{"compound": "InO₃Sc", "space_group": "R3c", "method": "GGA-PBE", "remark": "doubtful: it includes the strain energy of another functional's geometry", "heat of formation [eV atom⁻¹]": -2.49}
{"compound": "MgO₂Zn(10-10) surface", "space_group": "R-3m", "system": "film 5.2 angstroms in thickness", "method": "PBE0@PBE", "calculated direct gap Eg,dir [eV]": 3.045, "experiment": "MgO2Zn (alloy, P63mc): band gap 4.5 eV (film)"}
{"compound": "1T-Se₂Ti", "system": "freestanding sheet, 4 monolayers", "method": "PBE+D3(BJ)", "cleavage energy [J/m^2]": 0.61}
{"compound": "Mg2Mn2N", "space_group": "P4/mmm", "system": "neutral Mn vacancy (10-fold site), 30-atom cell", "method": "vdW-DF2", "remark": "not the ground state", "density of states within about 0.4 eV of the Fermi energy [states/eV per atom]": 0.659, "spin polarization near EF [%]": -32.41, "net magnetic moment of the simulation cell (spin only) [Bohr magnetons]": 28.59, "maximum local spin moment [Bohr magnetons]": 3.798}
{"compound": "B2 CoFe(1 1 0) surface", "space_group": "Pm-3m", "system": "film 16.1 angstroms in thickness", "method": "EAM (force field)", "γ_surf [J/m^2]": 1.75}
{"compound": "ZnIn2S4", "system": "neutral Zn vacancy in a sheet, 28-atom cell", "method": "LDA", "remark": "doubtful", "E_vac − EF [eV]": 7.06}
{"compound": "C15 V₂Zr", "space_group": "Fd-3m", "system": "Ta atom occupying a vanadium lattice site, 25% Ta doping", "method": "GGA-PBE", "a-axis lattice constant [Å]": 7.496, "doped-site bond distance d_avg, averaged over the 6 nearest neighbours [Å]": 2.685, "atomic volume change ΔΩ/Ω0 [%]": 5.842}
{"compound": "BiNa", "space_group": "P4/mmm", "method": "SCAN", "density of states within about 0.2 eV of the Fermi energy [states/eV per atom]": 0.367, "mean magnitude of the group velocity on the Fermi surface [10⁵ m/s]": 10.77}